With MACE-MPA-0 (machine-learned potential), we obtain for Mn2PtNi5 [Cmmm] a volume of 12.2 Å³ per atom.
Calculations on Li₂PbO₂ [No. 15] with DFT (PBE) yield a volume of 15.0 Å³ per atom.
Calculations on HfTiNb₂Si₄ [No. 6] (-1.5% biaxial strain in the (100) plane) with r2SCAN meta-GGA yield a lattice constant a of 5.124 Å, a lattice constant b of 3.661 Å, a lattice constant c of 6.492 Å, a density of 7.152 g/cm³, a mean distance to the nearest neighbour of 2.489 Å and a shortest distance from Nb to its first shell of neighbours of 2.580 Å.
With AM05, we obtain for Zn₆SSe₅ [No. 156] an energy of formation of -0.63 eV per atom.
Calculations on Mg₃PAs [No. 67] with HSE06 hybrid DFT yield a computed band gap of 1.17 eV.
Calculations on AlB2-type vanadium diboride [No. 191] (at 16 GPa) with DFT (PBE) yield a density of states within about 0.2 eV of the Fermi level of 0.385 states/eV per atom and a mean Fermi velocity of 5.143 10⁵ m/s.
Calculations on BaZn₄Si₃ [No. 123] with DFT (PBEsol) (remark: doubtful: it includes the strain energy of another functional's geometry) yield an energy of formation of -0.19 eV per atom.
With PET-OMat-S (machine-learned potential), we obtain for calcite-type zinc(II) carbonate (-1% biaxial strain in the (10-10) plane) a volume of 9.7 Å³ per atom. Measurements on unstrained ZnCO3 (R-3c) find a volume of 9.39 Å³/atom (diffraction).
With DFT (PBEsol), we obtain for Sc₃InYN₅ [No. 107] an energy of formation of -1.54 eV per atom.
With rSCAN, we obtain for rock-salt germanium(II) selenide a volume of 22.1 Å³ per atom. In the lab, GeSe (Pnma) shows a volume of 22.57 Å³/atom (diffraction).
With PBE+D3(BJ), we obtain for As2Sb2SeTe5 [Pm] (-0.5% biaxial strain in the (001) plane) a volume of 28.3 Å³ per atom.
With PET-MAD-S 1.6 (machine-learned potential), we obtain for CsWN₂F [No. 123] a shear modulus (Hill average) of 113.3 GPa, a Young's modulus (Hill average) of 268.7 GPa, an elastic constant C11 of 429.3 GPa, an elastic constant C12 of 105.8 GPa, an elastic constant C13 of 39.16 GPa and an elastic constant C33 of 185.2 GPa.
Calculations on Ru₅Ni₃Ge₄ [No. 25] with vdW-DF yield a density of states within about 0.4 eV of the Fermi level of 0.899 states/eV per atom.
With DFT (PBE), we obtain for NdPd2As2 [I4/mmm] a density of 8.599 g/cm³, a mean distance to the nearest neighbour of 2.692 Å, a lattice constant a of 4.314 Å, a lattice constant c of 10.52 Å and a mean distance from the Nd site to its 16 nearest neighbours of 3.351 Å.
Calculations on GaAl₂Sb₃ [No. 119] with r2SCAN meta-GGA yield a hole mass (harmonic mean over directions) of 0.157 m_e.
Calculations on NaFeCrO₄ [No. 95] with PBE+U yield a volume of 11.2 Å³ per atom.
With rev-vdW-DF2, we obtain for Fe₃SSe₂ [No. 129] (-1.6% biaxial strain in the (001) plane) a net moment of 0.00 μB per atom.
With PET-OMAD-S (machine-learned potential), we obtain for W₅GeSi₉ [No. 44] a shear modulus (Hill average) of 165.6 GPa, a Young's modulus (Hill average) of 394.0 GPa, a Poisson's ratio (Hill average) of 0.190, a longitudinal speed of sound in a polycrystal of 6.516 km/s, a transverse speed of sound in a polycrystal of 4.032 km/s and an elastic Debye temperature of 555.6 K.
Calculations on Hg₂AsCl [No. 160] with DFT (PBE) yield an energy of formation of -0.21 eV per atom.
With EAM (force field), we obtain for WMoAl₁₀ [No. 149] (+1% biaxial strain in the (0001) plane) an energy relative to the unstrained cell of 1.274 meV/atom and a mean in-plane stress, positive in tension of 1.121 GPa.
Calculations on CdZn₃O₄ [No. 121] with DFT (PBEsol) (remark: without LO-TO splitting) yield a top optical phonon of 520 cm⁻¹.
Calculations on Pb2AlTaO6 [P4/mmm] with GW (G₀W₀@PBE) yield a computed band gap of 2.81 eV.
Calculations on LiAgB₂Si₂ [No. 164] with PET-OMAD-S (machine-learned potential) yield an energy of formation of 0.15 eV per atom.
With PBE0@PBE, we obtain for W₄S₃Se₄Te [No. 8] a computed smallest direct gap of 2.393 eV.
Calculations on LaSc₃B₄O₁₂ [No. 155] (on the lattice of LaFe3B4O12) with revTPSS (remark: doubtful) yield a mean electron mass of 2.89 electron masses.
Calculations on L10 NiCu (+4.5% biaxial strain in the (100) plane, other dimensions held) with DFT-LDA yield a mean Fermi velocity of 2.773 10⁵ m/s, an energy relative to the unstrained cell of 58.91 meV/atom and a mean in-plane stress, positive in tension of 17.36 GPa.
With DFT (PBEsol), we obtain for InGaSb₂ [No. 156] (+2% biaxial strain in the (0001) plane, other dimensions held) a mean distance to the nearest neighbour of 2.729 Å, a shortest distance from In to its first shell of neighbours of 2.812 Å and a longest distance from In to its first shell of neighbours of 2.846 Å.
Calculations on Ru2GeSi [P21/m] with DFT (PBEsol) yield a mean distance from the Ru site to its 10 nearest neighbours of 2.668 Å.
With PET-OMat-S (machine-learned potential), we obtain for Ga₄Al₄N₅P₃ [No. 6] an energy of formation of -0.57 eV per atom.
With DFT (PBEsol), we obtain for GaAlP2 [Pmc21] (+2.4% uniaxial strain along [001]) a mean electron mass of 0.27 electron masses.
Calculations on Rb2PtF6 [P-3m1] with PBE0@PBE yield a computed band gap of 5.51 eV.
Calculations on Y₆ScInN₈ [No. 12] (-1.2% uniaxial strain along [001]) with PET-MAD-S 1.6 (machine-learned potential) yield a volume of 13.9 Å³ per atom.